According to r2SCAN+rVV10, CdSnBi2 intermetallic (I-42d) has a volume of 37.5 Å3/atom.
At the DFT (r2SCAN) level, the barium titanium nitride BaTiN2 (P4/nmm) shows a volume of 16.0 Å3/atom.
According to DFT (r2SCAN), Ba3V2O8 (R-3m) has a volume of 15.9 Å3/atom. Experiment gives it a volume of 15.88 Å³/atom (diffraction).
At the r2SCAN+rVV10 level, the dysprosium platinum silicide DyPt2Si2 (I4/mmm) shows a volume of 16.8 Å3/atom.
According to DFT-PBEsol, VIrBe4 intermetallic (F-43m) has a volume of 9.3 Å3/atom.
According to r2SCAN+rVV10, SnGeTe3 (P-31m) has a volume of 31.8 Å3/atom.
According to DFT (r2SCAN), the magnesium iron carbide MgFeC2 (Amm2) has a volume of 10.6 Å3/atom.
At the r2SCAN+rVV10 level, Y2Ni2Sn (Immm) shows a volume of 19.6 Å3/atom.
According to r2SCAN+rVV10, melilite-type Be2Nd2SiO7 has a volume of 11.2 Å3/atom. In the lab, it shows a volume of 11.31 Å³/atom (diffraction).
According to DFT (r2SCAN), the neodymium cobalt boride Nd5Co21B4 (P6/mmm) has a volume of 13.1 Å3/atom. Measurements on Nd5Co21B4 (P6/mmm) find a volume of 13.25 Å³/atom (diffraction).
According to DFT (r2SCAN), YAu3Ga2 (Pnma) has a volume of 19.6 Å3/atom.
At the hybrid DFT (HSE06) level, La2Zr2O7 (Fd-3m) shows a volume of 14.2 Å3/atom. Experimentally, it has a volume of 14.35 Å³/atom (diffraction).
According to hybrid DFT (HSE06), the indium tungsten oxide In2WO6 (P4_2/mnm) has a volume of 12.3 Å3/atom.
At the r2SCAN+rVV10 level, MgAg2GeO4 (I-4) shows a volume of 13.6 Å3/atom.
According to r2SCANh, Sm2Zr2O7 (Fd-3m) has a volume of 13.5 Å3/atom.
According to HSEsol, the strontium tin nitride Sr4SnN4 (P-1) has a volume of 18.7 Å3/atom.
At the DFT (r2SCAN) level, Co2Y3B2N3 (I4/mmm) shows a volume of 11.9 Å3/atom.
According to DFT (r2SCAN), Sr2Bi2Te5 (P-3m1) has a volume of 37.0 Å3/atom.
According to DFT (r2SCAN), the hafnium titanium nitride HfTi2N2 (Immm) has a volume of 12.3 Å3/atom.
At the DFT (r2SCAN) level, the hafnium silicide Hf3Si (Cmcm) shows a volume of 19.9 Å3/atom.
According to DFT (r2SCAN), the strontium chloride SrCl4 (P-1) has a volume of 29.6 Å3/atom.
At the DFT (r2SCAN) level, the strontium silicide SrSi6 (Cmcm) shows a volume of 19.3 Å3/atom.
According to hybrid DFT (HSE06), Ag2SrGeS4 (I-42m) has a volume of 22.8 Å3/atom.
According to revTPSS, the calcium iron silicide CaFe2Si2 (I4/mmm) has a volume of 14.9 Å3/atom.
At the optB86b-vdW level, the platinum antimonide Pt3Sb2 (Ibam) shows a volume of 19.4 Å3/atom.
According to r2SCAN+rVV10, Ta3W2 intermetallic (I4/mmm) has a volume of 16.9 Å3/atom.
At the r2SCAN+rVV10 level, the strontium cadmium tin selenide SrCdSnSe4 (Ama2) shows a volume of 29.1 Å3/atom.
At the r2SCAN+U level, the aluminum vanadium oxide AlVO4 (P-1) shows a volume of 11.8 Å3/atom.
According to DFT (r2SCAN), the hafnium germanide Hf3Ge (P4_2/n) has a volume of 20.2 Å3/atom.
At the DFT (r2SCAN) level, the cerium zirconium palladium silicide CeZrPd4Si4 (P4/mmm) shows a volume of 16.8 Å3/atom.
According to DFT (r2SCAN), the zirconium molybdenum nitride ZrMoN (P4/nmm) has a volume of 13.5 Å3/atom.
At the DFT (r2SCAN) level, Ti2Nb3Mo4 intermetallic (P-3m1) shows a volume of 16.4 Å3/atom.